Calculated properties

| compound | space group | system | functional | remark | result | experiment |
|---|---|---|---|---|---|---|
| CuPt-ordered InGaP2 | R3m | Zn substituting for Ga, 25% Zn | PBEsol+D3 | - | calculated widest gap near the Fermi level 0.611 eV; calculated gap between filled and empty levels 0.000 eV | undoped InGaP2 (R3m): band gap 1.8 eV (spontaneously ordered sample, approximate value) |
| hexagonal WNbTe4 | No. 187 | - | LDA | - | density of states within about 0.4 eV of the Fermi level 0.462 states/eV per atom | - |
| MoWTe3Se | - | two-dimensional (2D) nanosheet | LAK | doubtful | ionization energy 5.01 eV | - |
| hexagonal AgAu | No. 187 | - | AM05 | - | mean Fermi velocity 12.46 10⁵ m/s | - |
| orthorhombic GaBAs2 | No. 31 | - | PBEsol+D3(BJ) | - | calculated band gap 0.19 eV | - |
| orthorhombic PtTi2Ba4O10 | No. 64 | neutral titanium vacancy, 34-atom cell | PBE | - | net spin moment of the cell 4 μB; largest spin moment on one atom 0.616 μB | - |
| KO3Cl phase II | No. 160 | - | r2SCAN+D3(BJ)-ATM | - | volume 15.8 Å³/atom | KO3Cl (P21/m): volume 17.05 Å³/atom (diffraction) |
| monoclinic GeSiN2O | No. 8 | (010) face, 4.5 Å film | HSEsol | - | electron affinity 5.13 eV | - |
| Ga5P3AsSb | Cm | neutral P vacancy (site 2 of 3), 30-atom cell, from the pure elements | PET-OMat-S+D3(BJ) (machine-learned potential) | - | defect formation energy 3.27 eV | - |
| TiNbCN | R3m | (11-20) surface, 9.2 Å film | PBE | doubtful | density of states within about 0.2 eV of the Fermi level 0.327 states/eV per atom | - |
| monoclinic MnCdCl4 | No. 10 | - | rev-vdW-DF2 | doubtful | hole mass (harmonic mean over directions) 1.988 m_e | - |
| Ir2ZnB2 | I4/mmm | (101) surface, 11.6 Å film | PBE | - | calculated band gap 0.00 eV | - |